We ran PW91 on Pb2RuSnO6 (I4/m) and found that its magnetic moment is 0.20 μ_B/atom.
We ran MACE-MPA-0 (machine-learned potential) on Sn8CuAg (C222) (remark: without LO-TO splitting) and found that its ω_max(Γ) is 132 cm⁻¹.
We ran BLYP on CoRuMo2Si2 (Pmmm) (-2.4% biaxial strain in the (001) plane) and found that its average DOS within approximately ±0.2 eV of the Fermi level is 0.700 states/eV per atom.
We ran PBE on MoCrO6 (P4/mmm) and found that its magnetic moment is 0.03 μ_B/atom.
When NbKO3 (R-3) is calculated with PBEsol, the mean atomic volume is 15.0 Å^3/atom. Experiment gives NbKO3 (P4mm) a volume of 12.98 Å³/atom (diffraction).
When NbAlScLiO6 (Pm) is calculated with PBEsol (remark: doubtful), the electron effective mass m* is 4.26 m_0.
When Nb2B (I4/mcm) is calculated with PBEsol, the average DOS within approximately ±0.2 eV of the Fermi level is 0.564 states/eV per atom.
When InTl (R-3m) is calculated with PBEsol, the average DOS within approximately ±0.2 eV of the Fermi level is 0.443 states/eV per atom and the average Fermi velocity is 12.44 10⁵ m/s.
When ordered In0.5Ga0.5N (F-43m) is calculated with PET-MAD-S 1.6 (machine-learned potential), the total energy with respect to the R3m-ordered phase is -0.473 meV/atom.
We ran PBEsol on Os4RbCsO12 (I-4m2) (-2% biaxial strain in the (001) plane) and found that its calculated bandgap is 0.00 eV.
When α-SnCsBr3 is calculated with r2SCAN, the cell parameter a is 5.842 Å, the D_calc is 4.093 g cm⁻³ and the mean nearest-neighbour distance is 3.163 Å. As measured, it has a = 5.803 Å (cubic perovskite, 300 K, powder XRD).
We ran rev-vdW-DF2 on HfPtS2Se2 (P2/m) and found that its electron effective mass m* is 0.42 m_0.
We ran PBEsol on In5Cl9 (R-3c) (at 6 GPa) and found that its calculated bandgap is 1.97 eV.
We ran PET-OMAD-S (machine-learned potential) on AlInCO (P3m1) (+2.4% biaxial strain in the (0001) plane) and found that its mean atomic volume is 14.0 Å^3/atom.
We ran SCAN on Nb4RbO5F (P4/mmm) (on the lattice of KNb4O5F) and found that its average DOS within approximately ±0.4 eV of the Fermi level is 0.200 states/eV per atom.
When Cu6S4SeTe (P3m1) is calculated with PET-MAD-S 1.6 (machine-learned potential), the min. optical phonon freq. at Γ (imag. as negative) is 27.71 cm⁻¹.
We ran LDA on Ni5Pd3Si8 (Cm) (+3% uniaxial strain along [001]) and found that its average DOS within approximately ±0.4 eV of the Fermi level is 0.302 states/eV per atom, its strain energy per atom is 4.174 meV/atom and its axial stress under uniaxial loading (tensile positive) is 2.758 GPa.
When CuAu-I-type GaAs0.5Sb0.5 is calculated with LDA, the formation energy per atom is -0.20 eV atom⁻¹.
When MoWS2Te2 (P-6m2) (-0.75% biaxial strain in the (0001) plane) is calculated with PBE+D3(BJ), the strain energy per atom is 1.777 meV/atom and the mean in-plane stress (negative in compression) is -1.774 GPa.
We ran MACE-MPA-0+D3(BJ) (machine-learned potential) on MoSSe (P3m1) and found that its mean atomic volume is 18.9 Å^3/atom.
We ran PBEsol on cubic SrF2 (Fm-3m) (-2% biaxial strain in the (110) plane) and found that its static k value is 6.7. Measurements on unstrained SrF2 (Fm-3m) find a static permittivity of 6.5 (300 K, 500 Hz to 100 GHz).
When GaAlPSb (R3m) is calculated with SevenNet-l3i5 (machine-learned potential), the formation energy per atom is -0.24 eV atom⁻¹.
When 6H-SiC (P6_3mc) (started as P63mc (form 2)) is calculated with PBE (remark: doubtful: it includes the strain energy of another functional's geometry), the energy relative to the P63mc (form 1) phase is -0.01 meV/atom.
When Ag2ClBr (R-3m) (-1.5% biaxial strain in the (0001) plane) is calculated with GFN1-xTB (tight binding), the mean atomic volume is 23.3 Å^3/atom.